First-principles data

Calculations on Mg$_{2}$GeTe$_{4}$ (space group #121) with DFT-r2SCAN yield a formation energy of -0.59 eV per atom.
With r2SCAN+rVV10, we obtain for GeSe (space group Cmcm) a formation energy of -0.21 eV per atom. When GeSe (Pnma) is measured, the formation enthalpy is -50.3 kJ/mol (298.15 K).
Calculations on Ag4Pd4Au2Po4Te7 (space group R-3m) with r2SCAN+rVV10 yield a formation energy of -0.14 eV per atom.
Calculations on Al$_{4}$SnGeSb$_{4}$ (space group #160) with r2SCAN+rVV10 yield a formation energy of -0.16 eV per atom.
With r2SCAN+rVV10, we obtain for Sr$_{3}$Pd$_{2}$O$_{5}$ (space group #71) a formation energy of -2.16 eV per atom.
Calculations on hexagonal Nd(OH)$_{3}$ with r2SCAN+rVV10 yield a formation energy of -2.11 eV per atom. In the lab, it shows a formation enthalpy of -1403 kJ/mol (powder, 298.15 K, solution calorimetry).
Calculations on Bi$_{2}$FeGaO$_{6}$ (space group #146) with r2SCAN+U yield a formation energy of -1.63 eV per atom.
Calculations on Na$_{2}$MgF$_{4}$ (space group #55) with DFT-r2SCAN yield a formation energy of -3.34 eV per atom.
With DFT-r2SCAN, we obtain for Zr$_{2}$Se$_{3}$ (space group #167) a formation energy of -1.51 eV per atom.
With r2SCAN+rVV10, we obtain for LiCa$_{2}$Y$_{2}$AsS$_{4}$ (space group #12) a formation energy of -2.15 eV per atom.
Calculations on K5CaNi6O12 (space group P1) with r2SCAN+U yield a formation energy of -1.38 eV per atom.
With r2SCAN+U+rVV10, we obtain for YCuO$_{3}$ (space group #62) a formation energy of -2.30 eV per atom.